## K4VBi2 [Cmcm]
GGA-PBE results
average volume per atom: 43 Å3/atom

## Hg2NF [R3m]
GGA-PBE results
average volume per atom: 20 Å3/atom

## rhombohedral elemental bismuth
r2SCAN meta-GGA results
lowest optical phonon frequency at Γ (imaginary shown as negative): 87.57 1/cm

## YIrC2 [Amm2]
r2SCAN meta-GGA results
average volume per atom: 14 Å3/atom

## PbSe2O5 [P21/c], -1.5% uniaxial strain along [010]
r2SCAN meta-GGA results
largest Se–ligand distance in the first coordination shell: 1.855 Å
average transverse strain: 0.326 %

## YNi2Si2 [I4/mmm]
GGA-PBEsol results
average volume per atom: 15 Å3/atom
lab value: volume = 14.97 Å³/atom (diffraction)

## L10 CoNi
r2SCAN meta-GGA results
net spin moment: 1.3 μ_B/atom
lab value: Co0.5Ni0.5 (alloy, Fm-3m): saturation moment per atom = 1.14 μB

## rock-salt titanium(IV) carbide [Fm-3m]
optB86b-vdW results
E_f: -1.0 eV atom⁻¹
lab value: formation enthalpy = -179.6 kJ/mol (B1, 298 K)